Calculated properties

1. MgS (space group P63mc), +1.5% biaxial strain in the (0001) plane: DFT-PBEsol theoretical lowest direct bandgap 3.128 eV
2. GeHfO$_{7}$Sc$_{2}$ (space group Cm, monoclinic): DFT (LDA) average electron effective mass 1.60 m_0
3. Hf$_{3}$O$_{8}$Zr (space group I$\bar{4}$2m, tetragonal): HSE06+D3(BJ)-ATM theoretical VBM–CBM gap 6.11 eV
4. Ge3Si5 (space group Cm), -0.75% uniaxial strain along [100]: Tersoff (force field) frequency of the lowest Γ-point optical mode (negative values denote imaginary frequencies) 135.9 1/cm
5. MgCdSn2O6 (space group R3), +1.5% biaxial strain in the (10-10) plane: DFT-PBEsol atomic volume 12.4 Å^3/atom
6. cubic barium zirconate: DFT-PBE (remark: without LO-TO splitting) top zone-centre optical mode 469 1/cm; vs experimental value: highest zone-centre phonon = 516 cm⁻¹ (cubic perovskite, single crystal, infrared reflectivity with Kramers-Kronig analysis)
7. Br$_{2}$ClCsPb (space group P4/mmm, tetragonal): PBE+D3(BJ) ΔH$_{f}$ -1.54 eV/atom
8. BiBrPbZn (space group P$\bar{6}$m2, hexagonal): DFT (LDA) atomic volume 27.5 Å^3/atom
9. In2TeSe (space group P63mc): r2SCAN+D3(BJ) single-crystal elastic constant C13 10.15 GPa, single-crystal elastic constant C33 30.36 GPa, single-crystal elastic constant C44 7.91 GPa, Hill-averaged Poisson ratio 0.264
10. wurtzite InAs (space group P63mc), -3% biaxial strain in the (0001) plane: DFT-HSE06 theoretical VBM–CBM gap 0.52 eV; vs experimental value: InAs (wurtzite, P63mc): band gap = 0.44 eV (nanostructure, 300 K, polarized photocurrent spectroscopy)
11. BiCa$_{4}$OP (space group I4mm, tetragonal), -0.5% (100) biaxial strain: HSE06@PBE theoretical VBM–CBM gap 1.90 eV
12. BrCl$_{3}$In$_{4}$ (space group P4/mmm, tetragonal), pressurized to 4.5 GPa: optB88-vdW (remark: doubtful) average electron effective mass 0.14 m_0